First-principles data

monoclinic NiRh6Ir in C2/m
functional: r²SCAN
volume per atom: 13.5 Å^3/atom

CaYRu4 in F-43m
functional: r²SCAN
volume per atom: 17.9 Å^3/atom

Np5PS4 in I4/m
functional: r²SCAN
volume per atom: 22.9 Å^3/atom

monoclinic Na2WF7 in C2/c
functional: r²SCAN+U
volume per atom: 13.1 Å^3/atom

HgPaSnI6 in P-31c
functional: r²SCAN+rVV10
volume per atom: 46.5 Å^3/atom

monoclinic C4H5AgN2 in P21/c
functional: r²SCAN+rVV10
volume per atom: 9.7 Å^3/atom
observed: volume = 10.50 Å³/atom (200 K, diffraction)

rhombohedral Ba7Ti2Nb4O21 in R-3m
functional: r²SCAN
volume per atom: 14.0 Å^3/atom

NiP3O9 in Pccn
functional: r²SCAN+U
volume per atom: 12.1 Å^3/atom

monoclinic RbCoZrS3 in P21/m
functional: r²SCAN
volume per atom: 23.5 Å^3/atom

orthorhombic LaYPdCu in Amm2
functional: r²SCAN
volume per atom: 23.7 Å^3/atom

orthorhombic Y5Ag2Ga2 in Cmce
functional: r²SCAN
volume per atom: 25.4 Å^3/atom

cubic Ba2YZrO6 in Fm-3m
functional: r²SCAN
volume per atom: 16.1 Å^3/atom

monoclinic Sr3Ca7Zn4 in C2/m
functional: r²SCAN
volume per atom: 35.5 Å^3/atom

monoclinic C3HAg2N3O3 in C2/c
functional: r²SCAN+rVV10
volume per atom: 10.9 Å^3/atom

C16H12MnN8 in C2/c
functional: r²SCAN+rVV10
volume per atom: 11.1 Å^3/atom

tetragonal CrNi2Rh in P4/mmm
functional: r²SCAN
volume per atom: 11.9 Å^3/atom